Relaxed structures from a DFT study of B on Sb's site in Sb2S3 (Pnma)

They can include metastable forms and reference structures, such as a clean host or a free molecule. Learned potentials proposed many of the starting structures, and made any amorphous part.

A periodic cell (BS72Sb47, charge -1, atomic moments summing to 0.5 μB), relaxed in r2SCAN+rVV10:
120
Lattice="0 11.4668 -11.2231 0 -11.4668 -11.2231 -11.522 0 -11.2231" pbc="T T T"
S -11.495 -0.516 -29.844
Sb -9.581 -1.168 -28.101
Sb -11.494 -4.569 -27.318
S -7.674 1.482 -27.071
S -11.517 1.323 -26.993
S -11.49 -2.297 -26.347
S -7.654 -2.301 -26.326
Sb -9.657 2.476 -25.776
S -9.572 -5.218 -25.563
S -9.579 6.25 -25.531
S -9.554 0.488 -24.25
S -5.748 0.479 -24.27
Sb -9.581 -3.207 -24.026
Sb -5.747 -3.211 -24.032
S -11.464 -8.053 -23.49
S -11.487 3.398 -23.505
S -7.662 3.416 -23.499
S -11.489 -4.302 -22.754
S -7.668 -4.311 -22.772
S -11.492 7.188 -22.765
S -7.643 7.181 -22.78
Sb -7.646 1.123 -22.561
Sb -11.422 -10.282 -22.446
Sb -3.735 1.176 -22.438
Sb -5.775 4.53 -21.79
Sb -9.592 4.543 -21.703
Sb -9.443 -6.954 -21.634
S -5.75 -1.458 -21.405
S -1.908 -1.454 -21.391
S -9.565 -1.445 -21.391
S -9.566 10.009 -21.387
S -9.59 -9.21 -20.665
S -9.575 2.279 -20.735
S -5.732 2.305 -20.735
S -1.909 2.275 -20.747
Sb -3.821 -2.557 -20.151
Sb -11.488 -2.544 -20.115
Sb -7.659 -2.546 -20.128
Sb -11.494 8.919 -20.11
Sb -7.634 8.914 -20.132
S -7.655 5.201 -19.992
S -3.833 5.235 -20.01
S -7.628 -6.211 -19.904
S -11.466 5.214 -19.946
S -11.478 -0.521 -18.587
S -7.65 -0.534 -18.597
S -3.829 -0.537 -18.62
Sb -3.789 3.179 -18.582
S -7.645 10.946 -18.627
Sb -11.433 3.198 -18.423
Sb -7.616 3.193 -18.444
Sb -7.673 -8.131 -18.19
B -0.256 4.477 -18.186
S -1.89 -3.446 -17.857
S -9.572 8.026 -17.864
S -5.741 -3.467 -17.823
S -9.581 -3.447 -17.799
S -5.723 8.033 -17.844
S -1.817 4.18 -17.272
S -10.289 -7.044 -17.184
S -9.526 4.292 -17.158
S -5.696 4.281 -17.218
S -5.609 -7.167 -17.143
S -1.816 -7.175 -17.136
Sb -5.733 -1.18 -16.864
Sb -1.88 -1.177 -16.87
Sb -5.751 10.307 -16.865
Sb -9.586 -1.173 -16.818
Sb -7.648 -4.581 -16.097
Sb -3.815 -4.57 -16.063
Sb -7.649 6.901 -16.089
Sb -3.789 6.903 -16.078
Sb -11.456 -4.538 -16
S -3.787 -10.015 -15.785
S -7.623 1.422 -15.794
S -11.445 1.455 -15.755
S -3.813 1.456 -15.837
S -7.65 -2.326 -15.09
S -3.796 -2.301 -15.089
S -3.811 9.167 -15.091
S -11.496 -2.215 -15.021
Sb -5.704 2.521 -14.566
Sb -5.736 -8.953 -14.511
Sb -1.854 -8.934 -14.46
Sb -9.547 2.527 -14.482
Sb -1.855 2.462 -14.526
S -5.727 -5.219 -14.324
S -1.871 -5.217 -14.324
S -5.727 6.243 -14.343
S -1.916 6.223 -14.287
S -1.877 -10.965 -12.986
S -9.52 0.522 -12.951
S -1.936 0.497 -12.98
S -5.758 0.566 -12.968
Sb -9.579 -3.171 -12.804
Sb -5.723 -3.182 -12.809
Sb -1.88 -3.197 -12.8
Sb -1.904 8.259 -12.805
S -3.822 -8.057 -12.279
S -3.808 3.448 -12.199
S -7.668 3.481 -12.113
S -3.797 -4.288 -11.551
S -3.836 7.17 -11.524
Sb -3.89 1.167 -11.23
Sb -0.014 1.169 -11.217
Sb -7.684 1.21 -11.081
Sb -1.914 -6.903 -10.453
Sb -1.891 4.54 -10.49
Sb -5.674 4.565 -10.4
S -5.722 -1.451 -10.175
S -1.874 -1.447 -10.152
S -1.844 2.275 -9.508
S -5.717 2.285 -9.443
Sb -3.793 -2.535 -8.869
S -3.733 5.169 -8.698
S -0.117 -6.263 -8.641
S -3.82 -0.501 -7.383
Sb -3.728 3.148 -7.099
S -1.901 -3.404 -6.638
Sb -1.901 -1.164 -5.612

A periodic cell (BS36Sb23, charge -2), relaxed in r2SCAN+rVV10 with forces of up to 0.17 eV/Å left:
60
Lattice="0 0 -11.2231 0 -11.4668 0 -11.522 0 0" pbc="T T T"
Sb -7.69 -10.3 -11.159
Sb -3.862 -10.309 -11.192
Sb -11.472 -10.297 -11.131
Sb -1.934 -6.955 -10.547
Sb -5.731 -6.929 -10.492
Sb -9.511 -6.991 -10.449
S -9.621 -1.461 -10.196
S -1.961 -1.505 -10.199
S -5.793 -1.434 -10.201
S -5.805 -9.152 -9.454
S -1.858 -9.211 -9.544
S -9.588 -9.224 -9.449
Sb -3.886 -2.563 -8.922
Sb -0.02 -2.56 -8.884
Sb -7.702 -2.514 -8.914
S -3.795 -6.308 -8.796
S -7.685 -6.022 -8.795
S -0.103 -6.282 -8.696
S -3.874 -0.559 -7.416
S -7.699 -0.539 -7.359
S -0.008 -0.528 -7.421
Sb -3.704 -8.366 -7.3
B -0.237 -7.084 -7.071
Sb -7.741 -7.452 -6.679
S -1.929 -3.428 -6.717
S -9.616 -3.481 -6.646
S -5.788 -3.486 -6.626
S -1.766 -7.305 -6.107
S -10.341 -7.266 -6.019
S -5.231 -7.153 -5.835
Sb -1.953 -1.165 -5.743
Sb -9.582 -1.229 -5.575
Sb -5.843 -1.243 -5.522
Sb -7.735 -4.735 -5.022
Sb -3.878 -4.599 -4.913
Sb -0.039 -4.585 -4.827
S -7.673 -9.884 -4.657
S -3.81 -10.115 -4.616
S -11.515 -10.215 -4.495
S -3.858 -2.305 -3.896
S -0.017 -2.3 -3.868
S -7.695 -2.124 -3.787
Sb -5.717 -8.957 -3.37
Sb -1.872 -9.087 -3.288
Sb -9.666 -9.04 -3.235
S -9.631 -5.316 -3.173
S -5.765 -5.277 -3.196
S -1.937 -5.285 -3.106
S -5.765 -10.927 -1.77
S -9.544 -11.006 -1.728
S -1.963 -11.001 -1.709
Sb -9.583 -3.242 -1.712
Sb -5.784 -3.222 -1.736
Sb -1.914 -3.264 -1.58
S -11.488 -8.112 -1.069
S -7.717 -8.039 -0.998
S -3.85 -8.038 -0.993
S -11.489 -4.328 -0.362
S -7.67 -4.299 -0.424
S -3.855 -4.337 -0.37

A periodic cell (BS36Sb23, charge -2), relaxed in r2SCAN+rVV10 with forces of up to 0.13 eV/Å left:
60
Lattice="0 0 -11.2231 0 -11.4668 0 -11.522 0 0" pbc="T T T"
Sb -5.743 -6.981 -10.622
Sb -9.518 -7.078 -10.358
Sb -1.992 -7.072 -10.36
S -9.628 -1.461 -10.1
S -1.93 -1.466 -10.109
S -5.785 -1.449 -10.125
S -5.762 -9.333 -9.855
S -9.591 -9.379 -9.569
S -1.934 -9.376 -9.567
S -7.528 -6.442 -8.808
S -3.978 -6.432 -8.811
Sb -7.701 -2.558 -8.848
Sb -0.019 -2.584 -8.833
Sb -3.858 -2.547 -8.844
S -11.513 -6.417 -8.645
S -0.014 -0.559 -7.332
S -7.683 -0.536 -7.343
S -3.854 -0.527 -7.342
Sb -7.261 -8.479 -7.063
Sb -4.254 -8.48 -7.009
B -11.487 -6.976 -6.865
S -9.598 -3.431 -6.562
S -5.761 -3.422 -6.553
S -1.929 -3.439 -6.558
S -9.897 -7.016 -6.032
S -1.543 -7.045 -6.018
S -5.778 -6.95 -5.765
Sb -5.781 -1.128 -5.624
Sb -9.673 -1.177 -5.527
Sb -1.88 -1.178 -5.533
Sb -0.013 -4.671 -4.826
Sb -7.715 -4.532 -4.811
Sb -3.836 -4.54 -4.8
S -11.518 -10.049 -4.746
S -7.654 -9.964 -4.654
S -3.894 -9.944 -4.652
S -7.706 -2.275 -3.813
S -3.828 -2.286 -3.804
S -0.004 -2.272 -3.834
Sb -9.703 -8.948 -3.395
Sb -1.818 -8.931 -3.397
Sb -5.786 -8.917 -3.223
S -9.59 -5.219 -3.042
S -5.761 -5.155 -3.044
S -1.92 -5.227 -3.039
S -9.625 -11.012 -1.956
S -1.901 -10.997 -1.961
S -5.762 -11.026 -1.923
Sb -9.602 -3.204 -1.528
Sb -5.741 -3.155 -1.52
Sb -1.883 -3.206 -1.534
S -7.773 -8.128 -1.154
S -3.748 -8.119 -1.153
S -0.004 -8.111 -1.116
S -11.496 -4.324 -0.26
S -7.659 -4.272 -0.271
S -3.812 -4.276 -0.274
Sb -7.716 -10.392 -0.132
Sb -3.789 -10.382 -0.129
Sb 0.001 -10.353 -0.118

A periodic cell (BS36Sb23), relaxed in r2SCAN+rVV10 with forces of up to 0.35 eV/Å left:
60
Lattice="0 0 -11.2231 0 -11.4668 0 -11.522 0 0" pbc="T T T"
Sb -3.732 -10.287 -11.169
Sb -9.497 -6.811 -10.578
Sb -1.899 -6.987 -10.54
Sb -5.667 -6.888 -10.437
S -9.657 -1.467 -10.192
S -5.832 -1.456 -10.197
S -1.969 -1.452 -10.173
S -1.894 -9.252 -9.539
S -5.75 -9.19 -9.526
S -9.865 -8.83 -9.087
Sb -7.727 -2.574 -8.929
Sb -0.031 -2.568 -8.922
Sb -3.897 -2.548 -8.926
S -3.779 -6.287 -8.7
S -7.583 -6.249 -8.741
S -0.037 -6.227 -8.586
B -10.496 -7.499 -7.911
S -7.724 -0.559 -7.402
S -3.884 -0.559 -7.383
S -0.043 -0.555 -7.394
Sb -7.605 -8.352 -7.266
Sb -3.785 -8.258 -7.072
S -9.633 -3.469 -6.65
S -5.799 -3.476 -6.646
S -1.957 -3.488 -6.626
S -9.747 -7.339 -6.289
S -5.782 -7.201 -5.902
S -2.113 -7.172 -5.707
Sb -9.65 -1.198 -5.674
Sb -5.801 -1.229 -5.637
Sb -1.954 -1.226 -5.631
Sb -11.506 -4.61 -4.908
Sb -7.646 -4.597 -4.905
Sb -3.776 -4.641 -4.866
S -7.737 -9.995 -4.661
S -0.079 -10.033 -4.641
S -3.913 -10.117 -4.481
S -7.704 -2.348 -3.899
S -3.879 -2.329 -3.854
S -0.023 -2.344 -3.912
Sb -1.958 -8.795 -3.529
Sb -5.843 -8.916 -3.391
Sb -9.721 -9.028 -3.312
S -9.619 -5.27 -3.151
S -5.788 -5.269 -3.122
S -1.92 -5.211 -3.115
S -9.59 -11.008 -1.852
S -5.858 -10.937 -1.782
S -1.885 -10.937 -1.746
Sb -5.762 -3.244 -1.65
Sb -9.622 -3.252 -1.618
Sb -1.934 -3.172 -1.618
S -11.456 -8.015 -1.004
S -7.763 -8.002 -0.952
S -3.803 -8.031 -0.99
S -7.713 -4.337 -0.336
S -3.836 -4.296 -0.343
S -0.024 -4.307 -0.347
Sb -7.593 -10.323 -0.103
Sb -0.086 -10.33 -0.113

A periodic cell (BS36Sb23), relaxed in HSE06:
60
Lattice="0 0 -11.2231 0 -11.4668 0 -11.522 0 0" pbc="T T T"
Sb -7.733 -10.305 -11.212
Sb -3.838 -10.299 -11.215
Sb -0.026 -10.288 -11.14
Sb -1.96 -6.966 -10.458
Sb -5.777 -6.922 -10.457
Sb -9.592 -6.968 -10.436
S -9.606 -1.483 -10.168
S -5.771 -1.48 -10.185
S -1.937 -1.482 -10.166
S -9.606 -9.219 -9.492
S -1.939 -9.21 -9.487
S -5.759 -9.087 -9.315
Sb -7.686 -2.535 -8.913
Sb -3.852 -2.538 -8.916
Sb -0.007 -2.544 -8.881
S -7.747 -6.231 -8.726
S -3.784 -6.225 -8.731
S 0.001 -6.32 -8.638
S -11.52 -0.556 -7.383
S -7.668 -0.565 -7.373
S -3.853 -0.567 -7.377
Sb -7.732 -8.259 -7.308
Sb -3.761 -8.249 -7.314
B -11.507 -7.147 -7.008
S -5.75 -3.459 -6.611
S -9.589 -3.442 -6.64
S -1.911 -3.443 -6.642
S -9.965 -7.388 -6.06
S -1.535 -7.37 -6.063
S -5.755 -7.256 -6.02
Sb -9.603 -1.209 -5.655
Sb -1.912 -1.207 -5.663
Sb -5.757 -1.214 -5.633
Sb -7.651 -4.581 -4.901
Sb -3.823 -4.579 -4.896
Sb -11.499 -4.564 -4.848
S -7.742 -9.994 -4.575
S -3.835 -9.997 -4.587
S -0.019 -10.244 -4.378
S -11.514 -2.313 -3.892
S -7.68 -2.348 -3.913
S -3.828 -2.345 -3.915
Sb -9.683 -9.025 -3.263
Sb -5.789 -8.966 -3.346
Sb -1.895 -9.034 -3.276
S -9.584 -5.23 -3.153
S -5.742 -5.216 -3.172
S -1.9 -5.227 -3.15
S -5.773 -10.895 -1.759
S -9.553 -10.959 -1.677
S -1.998 -10.953 -1.675
Sb -9.581 -3.263 -1.609
Sb -5.733 -3.252 -1.611
Sb -1.888 -3.261 -1.604
S -0.013 -8.101 -0.984
S -7.663 -8.025 -0.912
S -3.871 -8.015 -0.912
S -7.647 -4.328 -0.359
S -3.814 -4.334 -0.358
S -11.493 -4.327 -0.349

A periodic cell (BS36Sb23, charge -1, net moment 1 μB), relaxed in HSE06 with forces of up to 0.12 eV/Å left:
60
Lattice="0 0 -11.2231 0 -11.4668 0 -11.522 0 0" pbc="T T T"
Sb -11.485 -10.276 -11.183
Sb -7.689 -10.288 -11.198
Sb -3.837 -10.284 -11.207
Sb -5.74 -6.959 -10.486
Sb -1.928 -6.963 -10.487
Sb -9.496 -6.993 -10.397
S -9.623 -1.475 -10.155
S -5.798 -1.482 -10.176
S -1.957 -1.475 -10.142
S -1.869 -9.219 -9.556
S -9.612 -9.248 -9.504
S -5.731 -9.162 -9.464
Sb -7.708 -2.547 -8.912
Sb -3.871 -2.543 -8.901
Sb -0.031 -2.546 -8.88
S -3.759 -6.284 -8.782
S -7.661 -6.259 -8.738
S -0.07 -6.292 -8.658
S -7.698 -0.574 -7.379
S -3.891 -0.563 -7.38
S -0.016 -0.557 -7.374
Sb -3.676 -8.273 -7.266
Sb -7.648 -8.118 -7.006
B -0.139 -7.03 -6.988
S -5.777 -3.46 -6.602
S -9.616 -3.441 -6.608
S -1.947 -3.418 -6.645
S -1.68 -7.286 -6.033
S -5.56 -7.195 -6.001
S -10.168 -7.126 -5.995
Sb -5.811 -1.193 -5.653
Sb -9.652 -1.193 -5.637
Sb -1.956 -1.195 -5.644
Sb -7.692 -4.578 -4.908
Sb -3.849 -4.559 -4.872
Sb -11.515 -4.548 -4.824
S -7.665 -10.01 -4.609
S -3.821 -10.024 -4.611
S -11.511 -10.186 -4.453
S -7.704 -2.345 -3.909
S -3.846 -2.317 -3.901
S -0.021 -2.267 -3.875
Sb -5.744 -8.989 -3.364
Sb -9.672 -9.022 -3.266
Sb -1.873 -9.057 -3.244
S -5.764 -5.201 -3.161
S -9.617 -5.196 -3.139
S -1.925 -5.208 -3.112
S -5.766 -10.897 -1.759
S -9.514 -10.964 -1.726
S -1.974 -10.986 -1.72
Sb -9.604 -3.214 -1.607
Sb -5.758 -3.23 -1.614
Sb -1.914 -3.229 -1.596
S -11.482 -8.118 -1.091
S -3.819 -8.04 -0.986
S -7.689 -8.019 -0.937
S -7.677 -4.306 -0.373
S -3.84 -4.306 -0.352
S -11.508 -4.286 -0.345

A periodic cell (BS36Sb23, charge -2), relaxed in HSE06:
60
Lattice="0 0 -11.2231 0 -11.4668 0 -11.522 0 0" pbc="T T T"
Sb -2.06 -7.497 -10.542
Sb -5.925 -6.91 -10.4
Sb -9.683 -7.007 -10.234
S -1.979 -1.464 -10.176
S -9.646 -1.513 -10.133
S -5.804 -1.486 -10.132
S -5.688 -9.185 -9.597
S -9.571 -9.296 -9.498
Sb -7.709 -2.594 -8.887
Sb -3.875 -2.568 -8.925
Sb -0.07 -2.557 -8.898
S -3.964 -6.315 -8.784
S -7.714 -6.338 -8.652
S -1.278 -8.828 -8.579
S -11.288 -6.077 -8.311
B -0.882 -7.301 -7.669
S -7.702 -0.613 -7.369
S -3.835 -0.579 -7.385
S -0.022 -0.578 -7.395
Sb -3.873 -8.216 -7.203
Sb -7.647 -8.368 -6.94
S -9.63 -3.469 -6.602
S -5.758 -3.431 -6.628
S -1.927 -3.442 -6.586
S -1.877 -7.012 -6.162
S -5.724 -7.164 -5.879
S -9.318 -7.183 -5.671
Sb -1.885 -1.16 -5.686
Sb -9.552 -1.193 -5.598
Sb -5.745 -1.223 -5.614
Sb -7.78 -4.592 -4.866
Sb -0.062 -4.532 -4.922
S -0.053 -10.041 -4.762
Sb -3.914 -4.546 -4.838
S -7.927 -10.189 -4.738
S -3.817 -9.972 -4.588
S -7.696 -2.289 -3.912
S -3.88 -2.301 -3.887
S -0.025 -2.325 -3.882
Sb -9.66 -8.872 -3.675
Sb -1.86 -9.018 -3.378
Sb -5.738 -9.008 -3.149
S -9.607 -5.171 -3.134
S -5.787 -5.193 -3.113
S -1.957 -5.196 -3.148
S -9.59 -10.993 -1.77
S -5.834 -11.035 -1.834
S -1.852 -10.919 -1.828
Sb -9.614 -3.2 -1.588
Sb -5.748 -3.222 -1.573
Sb -1.911 -3.23 -1.597
S -4.065 -8.029 -1.472
S -7.741 -8.053 -1
S -0.053 -8.105 -0.912
S -11.519 -4.32 -0.37
S -7.683 -4.298 -0.34
S -3.83 -4.303 -0.337
Sb -11.307 -10.388 -0.121
Sb -7.62 -10.312 -0.098
Sb -3.574 -9.954 -0.021

A periodic cell (BS36Sb23), relaxed in DD-RSH-CAM:
60
Lattice="0 0 -11.2231 0 -11.4668 0 -11.522 0 0" pbc="T T T"
Sb -7.732 -10.307 -11.21
Sb -3.839 -10.3 -11.212
Sb -0.025 -10.291 -11.14
Sb -1.96 -6.965 -10.459
Sb -5.777 -6.919 -10.458
Sb -9.592 -6.967 -10.437
S -9.607 -1.481 -10.173
S -5.772 -1.478 -10.189
S -1.938 -1.481 -10.17
S -9.606 -9.221 -9.49
S -1.939 -9.212 -9.486
S -5.759 -9.089 -9.315
Sb -7.687 -2.538 -8.914
Sb -3.852 -2.541 -8.917
Sb -0.008 -2.547 -8.882
S -7.746 -6.229 -8.725
S -3.786 -6.222 -8.729
S 0.001 -6.314 -8.633
S -11.52 -0.553 -7.386
S -7.669 -0.563 -7.375
S -3.853 -0.565 -7.379
Sb -7.733 -8.262 -7.308
Sb -3.759 -8.252 -7.315
B -11.507 -7.144 -7.005
S -5.749 -3.46 -6.612
S -9.589 -3.444 -6.641
S -1.911 -3.445 -6.644
S -9.965 -7.385 -6.054
S -1.534 -7.366 -6.058
S -5.755 -7.256 -6.017
Sb -9.603 -1.207 -5.654
Sb -1.912 -1.205 -5.662
Sb -5.757 -1.212 -5.631
Sb -7.651 -4.583 -4.902
Sb -3.823 -4.581 -4.896
Sb -11.499 -4.564 -4.848
S -7.745 -9.994 -4.58
S -3.835 -9.998 -4.593
S -0.019 -10.249 -4.38
S -11.515 -2.309 -3.891
S -7.68 -2.346 -3.912
S -3.828 -2.342 -3.914
Sb -9.685 -9.025 -3.263
Sb -5.79 -8.964 -3.349
Sb -1.895 -9.035 -3.277
S -9.583 -5.232 -3.151
S -5.742 -5.217 -3.17
S -1.9 -5.229 -3.148
S -5.773 -10.896 -1.761
S -9.553 -10.964 -1.678
S -1.997 -10.957 -1.675
Sb -9.58 -3.26 -1.608
Sb -1.887 -3.259 -1.602
Sb -5.732 -3.248 -1.61
S -0.013 -8.1 -0.986
S -7.664 -8.023 -0.913
S -3.87 -8.013 -0.914
S -7.646 -4.329 -0.354
S -3.813 -4.336 -0.354
S -11.492 -4.329 -0.345

A periodic cell (BS36Sb23, charge -1, net moment 1 μB), relaxed in DD-RSH-CAM:
60
Lattice="0 0 -11.2231 0 -11.4668 0 -11.522 0 0" pbc="T T T"
Sb -11.488 -10.281 -11.181
Sb -7.688 -10.291 -11.195
Sb -3.839 -10.286 -11.2
Sb -5.739 -6.956 -10.485
Sb -1.928 -6.965 -10.487
Sb -9.5 -6.992 -10.408
S -9.624 -1.472 -10.158
S -5.799 -1.48 -10.181
S -1.958 -1.473 -10.146
S -9.613 -9.247 -9.506
S -5.737 -9.161 -9.453
S -1.872 -9.22 -9.549
Sb -7.709 -2.55 -8.914
Sb -3.872 -2.546 -8.902
Sb -0.031 -2.547 -8.882
S -3.759 -6.279 -8.778
S -7.668 -6.254 -8.741
S -0.059 -6.29 -8.655
S -7.698 -0.571 -7.381
S -3.891 -0.56 -7.383
S -0.016 -0.554 -7.376
Sb -3.673 -8.272 -7.261
Sb -7.662 -8.129 -7.025
B -0.119 -7.029 -6.986
S -5.778 -3.46 -6.602
S -9.616 -3.442 -6.609
S -1.947 -3.421 -6.647
S -1.659 -7.288 -6.032
S -5.585 -7.197 -6.004
S -10.146 -7.129 -5.992
Sb -5.81 -1.19 -5.651
Sb -9.651 -1.19 -5.637
Sb -1.956 -1.194 -5.645
Sb -7.692 -4.578 -4.907
Sb -3.851 -4.561 -4.874
Sb -11.516 -4.547 -4.824
S -7.666 -10.006 -4.62
S -3.818 -10.024 -4.617
S -11.509 -10.186 -4.455
S -7.705 -2.341 -3.906
S -3.846 -2.316 -3.901
S -0.021 -2.264 -3.872
Sb -5.744 -8.986 -3.369
Sb -9.673 -9.022 -3.263
Sb -1.873 -9.056 -3.243
S -5.765 -5.202 -3.159
S -9.617 -5.199 -3.136
S -1.926 -5.211 -3.111
S -5.767 -10.898 -1.761
S -9.516 -10.968 -1.725
S -1.977 -10.987 -1.717
Sb -9.603 -3.212 -1.606
Sb -5.756 -3.227 -1.611
Sb -1.913 -3.229 -1.594
S -11.485 -8.12 -1.093
S -3.82 -8.038 -0.981
S -7.687 -8.019 -0.938
S -7.676 -4.307 -0.369
S -11.508 -4.289 -0.341
S -3.839 -4.31 -0.347

A periodic cell (BS36Sb23, charge -2), relaxed in DD-RSH-CAM:
60
Lattice="0 0 -11.2231 0 -11.4668 0 -11.522 0 0" pbc="T T T"
Sb -2.066 -7.49 -10.541
Sb -5.921 -6.91 -10.409
Sb -9.685 -7.006 -10.241
S -1.981 -1.461 -10.181
S -9.648 -1.51 -10.138
S -5.806 -1.486 -10.137
S -5.69 -9.187 -9.594
S -9.572 -9.299 -9.499
Sb -7.711 -2.596 -8.889
Sb -3.876 -2.571 -8.928
Sb -0.07 -2.556 -8.899
S -3.96 -6.316 -8.785
S -7.713 -6.34 -8.657
S -1.276 -8.824 -8.577
S -11.285 -6.072 -8.308
B -0.877 -7.298 -7.666
S -7.703 -0.611 -7.371
S -3.837 -0.579 -7.387
S -0.023 -0.574 -7.396
Sb -3.866 -8.22 -7.2
Sb -7.649 -8.365 -6.94
S -9.631 -3.469 -6.604
S -5.758 -3.434 -6.631
S -1.927 -3.444 -6.587
S -1.869 -7.012 -6.157
S -5.722 -7.163 -5.877
S -9.321 -7.182 -5.669
Sb -1.888 -1.158 -5.682
Sb -9.555 -1.19 -5.598
Sb -5.748 -1.221 -5.616
Sb -7.778 -4.596 -4.866
Sb -0.06 -4.535 -4.921
S -0.052 -10.043 -4.762
Sb -3.911 -4.549 -4.84
S -7.922 -10.189 -4.736
S -3.82 -9.972 -4.593
S -7.696 -2.288 -3.91
S -3.88 -2.3 -3.887
S -0.026 -2.323 -3.879
Sb -9.661 -8.874 -3.669
Sb -1.863 -9.017 -3.376
Sb -5.741 -9.006 -3.151
S -9.607 -5.173 -3.132
S -5.786 -5.196 -3.112
S -1.956 -5.198 -3.146
S -9.587 -10.996 -1.772
S -5.826 -11.032 -1.827
S -1.856 -10.925 -1.83
Sb -9.613 -3.197 -1.587
Sb -5.748 -3.221 -1.572
Sb -1.91 -3.229 -1.594
S -4.06 -8.026 -1.47
S -7.743 -8.05 -0.998
S -0.054 -8.103 -0.919
S -11.517 -4.322 -0.366
S -7.681 -4.3 -0.336
S -3.829 -4.306 -0.332
Sb -11.312 -10.387 -0.126
Sb -7.624 -10.312 -0.088
Sb -3.582 -9.962 -0.02
